DFT results

Formula  Symmetry  Case  Functional  Remark  Computed VBM–CBM gap [eV]  expt.
In2GaAlAs4  Fmm2  -  PBE  doubtful: the gap is so narrow that the bands may be crossed or inverted  0.12  -
In2GaAlN4  Cm  -  r2SCAN  -  1.12  -
monoclinic B1 Ga1 In2 P4  Pm  -  PBE+D3(BJ)  -  0.21  -
rhombohedral Li1 Na1 Nb2 O6  R3  (0001) biaxial strain, ε = +1.6%  PBE  -  3.94  -
anatase (titanium dioxide)  -  -  SCAN  -  2.47  band gap = 3.2 eV (anatase, bulk)
tetragonal zirconia (ZrO2)  P4_2/nmc  -  PBE  -  3.89  band gap = 5.8 eV (tetragonal)
cubic Ge5 N8 Si1  F-43m  +1.5% axial strain along [001] at fixed cross-section  HSE06@PBE  -  2.89  -
K2PtC2  P-3m1  +5.4% shear strain between [11-20] and [1-100]  PBEsol  -  0.81  -
monoclinic Mo3 O12 W1  Pm  [010]–[100] shear strain: +0.75%  LDA  -  1.20  -
zincblende cadmium sulfide  F-43m  -  r2SCAN  -  1.47  band gap = 2.5 eV (β, zincblende)
ilmenite-type MnSnO3  R-3  -  PBE  doubtful: so small a gap may close between the k-points  0.05  -
Ba3CaMn4O12  P-3m1  -  PBEsol+U  not the ground state  0.53  -
smithsonite (ZnCO3)  R-3c  -  PBE  -  3.60  -
α′-Ag3In  Pm-3m  -  WC  -  0.00  -
Ba2ScNbO6  P4/mmm  at 7.5 GPa  HSEsol  -  1.72  -
cubic Mg1 S4 Zn3  Pm-3m  P = 10 GPa  PBEsol  -  0.00  Zn0.75Mg0.25S (alloy, P63mc): band gap = 3.95 eV (film, 300 K, optical transmission)
cubic magnesium telluride (MgTe)  F-43m  -  GW (G0W0 from PBE)  -  3.85  band gap = 3.5 eV (quoted in the Experimental column of Table 1)
monoclinic cesium tetrabromomercurate (Cs2HgBr4)  P2_1  with the lattice vectors of Cs2HgI4  HSE06@PBE  -  3.94  -
monoclinic As4 B1 Ga2 In1  Pm  under biaxial strain of +3.6% in the (001) plane, other dimensions fixed  LDA  -  0.00  -
trigonal As2 B3 Ga1 N2  P3m1  with the lattice vectors of GaB3N2P2  rev-vdW-DF2  doubtful: the gap is so narrow that the bands may be crossed or inverted  0.07  -
ZrSi2O6  C222  at 4 GPa  HSE03  -  6.48  -
Al2AsSb  P-4m2  -1% uniaxial strain along [100]  r2SCAN  -  1.00  -
cubic Hg1 Pd2 Sc1  Fm-3m  -  PBE  -  0.00  -
wurtzite CdTe  P63mc  -  HSE06  -  1.48  CdTe (wurtzite, P63mc): band gap = 1.53 eV (nanostructure, micro-photoluminescence)
cubic N4 V1 Zn4  P-43m  -  TPSS  -  0.00  -
rhombohedral Ge1 Si1  R-3m  -  GW (G0W0 from PBE)  -  0.90  Si0.5Ge0.5 (alloy, amorphous): optical gap = 1.45 eV (film, hydrogenated a-Si,Ge:H, about 50 at.% Ge, glow discharge, Tauc plot)
antiperovskite MgCCo3  Pm-3m  -  PBEsol  -  0.00  -
SrPbTi2O6  P4/mmm  -2.4% biaxial strain in the (001) plane  HSE06  -  3.03  Pb0.5Sr0.5TiO3 (alloy): optical gap = 3.55 eV (film)
KSbO3  R-3  -  HSE06+D3(BJ)-ATM  -  4.23  -
trigonal Cd1 S1 Se1 Zn1  P3m1  with the lattice vectors of HgZnSSe  HSE06@PBE  -  2.15  Cd0.5Zn0.5S0.5Se0.5 (wurtzite, P63mc): band gap = 2.45 eV (film, 300 K, optical transmission)
monoclinic Cd2 O8 Sn3  C2/m  -  HSE06@PBE  -  2.75  -
monoclinic Ag1 Ge1 Li1 S3  P2_1  under biaxial strain of +2% in the (001) plane, other dimensions fixed  GLLB-SC  -  2.69  -